Calculated properties

crystal & symmetry & case & functional & remark & result & experiment \\
\hline
Ag₄Al₄S₅O₃ & P1 & - & PBEsol & - & static dielectric constant 10.2 & - \\
In6NPSb4 & Pmm2 & - & LAK & - & density of states within about 0.4 eV of the Fermi level 0.081 states/eV per atom & - \\
La2CCl2 & P-3m1 & - & r2SCAN+D3(BJ) & - & volume 26.1 Å³ per atom & - \\
Li₂AuCoO₄ & Pm & - & PBEsol & - & mean distance from the Li site to its 6 nearest neighbours 2.257 Å & - \\
ZrSSe & P3m1 & (0001) plane strained biaxially by +2% & HSE12s & - & calculated smallest direct gap 2.019 eV & - \\
RbK2LaCl6 & R3 & - & r2SCANh & - & calculated band gap 6.68 eV & - \\
V₅Al & Cmmm & - & PET-MAD-S 1.6 (machine-learned potential) & without LO-TO splitting & highest zone-center phonon 392 cm⁻¹ & - \\
Hf₂PbN & P6₃/mmc & - & PBEsol & - & bulk modulus 150 GPa & - \\
FrYSe₂ & R-3m & - & r2SCAN & - & volume 33.5 Å³ per atom & - \\
ZrO2 & P42/nmc & +2% biaxial strain in the (100) plane & r2SCAN & - & volume 11.6 Å³ per atom & unstrained ZrO2 (P42/nmc): volume 11.16 Å³/atom (diffraction) \\
PbB2ZrS5O & P1 & - & r2SCAN & - & density 4.028 g/cm³; mean distance to the nearest neighbour 1.846 Å; lattice constant a 5.853 Å; lattice constant b 5.907 Å; lattice constant c 7.339 Å; mean distance from O to its nearest neighbour 1.342 Å & - \\
CsInCl2 & C2/c & - & PET-OMat-S (machine-learned potential) & doubtful: it relaxed to a cell whose proportions differ from the given one's by over 8% & shear modulus (Hill average) 3.21 GPa; Young's modulus (Hill average) 8.48 GPa; Poisson's ratio (Hill average) 0.320; longitudinal speed of sound in a polycrystal 1.933 km/s; transverse speed of sound in a polycrystal 0.994 km/s; elastic Debye temperature 96.37 K & - \\
Ba₂SnS₄ & Ama2 & - & DD-r2SCANH & - & calculated smallest direct gap 4.339 eV & - \\
SnTeS4 & C2/m & - & rVV10 & without LO-TO splitting & highest zone-center phonon 300 cm⁻¹ & - \\
AgHTe & P21/m & - & HSE06 & doubtful: it relaxed to a cell whose proportions differ from the given one's by over 8% & volume 24.7 Å³ per atom & - \\
W3VCN & Imm2 & +3% biaxial strain in the (010) plane & PET-MAD-S 1.6 (machine-learned potential) & - & volume 12.2 Å³ per atom & - \\
BaIn₂O₄ & P6₃22 & - & r2SCAN & - & volume 19.3 Å³ per atom & BaIn2O4 (P21/c): volume 14.68 Å³/atom (diffraction) \\
CaAl2TiO6 & R-3 & - & PBEsol & - & bulk modulus 128 GPa & - \\
Ti₆PdPt & Pm-3 & - & r2SCAN & - & density of states within about 0.2 eV of the Fermi level 1.213 states/eV per atom & - \\
Ca3SeSiC2 & Cmmm & - & HSE06 & - & formation energy -0.24 eV per atom & - \\
Si₇C & I-42m & - & r2SCAN & - & elastic Debye temperature 740.4 K & - \\
ScAg₄Al & F-43m & same cell size and shape as ScCu₄Al & r2SCAN & - & lowest optical phonon at the zone centre (negative if imaginary) -105.3 cm⁻¹ & - \\
V₂CrFe & Fm-3m & - & v2-sregTM & - & density of states within about 0.2 eV of the Fermi level 0.397 states/eV per atom; mean Fermi velocity 3.057 10⁵ m/s & - \\
V3Cu & Cmmm & at 5 GPa & r2SCAN & without LO-TO splitting & highest zone-center phonon 294 cm⁻¹ & - \\
Rb₃TaSeTe₃ & R3m & same cell size and shape as K₃TaSeTe₃ & r2SCAN & - & mean distance to the nearest neighbour 2.811 Å; mean distance from the Rb site to its 5 nearest neighbours 3.531 Å & - \\
CaAuAs & Cmcm & - & optPBE-vdW & - & volume 23.1 Å³ per atom & - \\
InAl4P3As2 & R3m & at 1.5 GPa & r2SCAN & - & lowest optical phonon at the zone centre (negative if imaginary) 49.72 cm⁻¹; mean electronic relative permittivity 8.032; long-wavelength refractive index (mean over directions) 2.834; birefringence (extraordinary less ordinary index) 0.022 & - \\
Li₆PN & P-3m1 & (2+2) SL & r2SCAN & - & hole mass (harmonic mean over directions) 0.639 m_e & - \\
Ga2AlB3N2P4 & Cm & -0.75% biaxial strain in the (001) plane & PBEsol & - & energy relative to the unstrained cell 1.294 meV/atom; mean in-plane stress, positive in tension -2.137 GPa & - \\
K₂NaAsBr₂Cl₄ & I4/mmm & - & HSE06 & without LO-TO splitting & highest zone-center phonon 277 cm⁻¹ & - \\
LaCoAl₅ & P4/mmm & P = 6 GPa & r2SCAN & - & change in volume -5.836 % & - \\
Sr2MnO3 & Immm & -1% uniaxial strain along [010] & MS1 & doubtful: the cells may be in different spin or electronic states, so their differences needn't come from the stated change & magnetic moment 0.50 μB per atom & - \\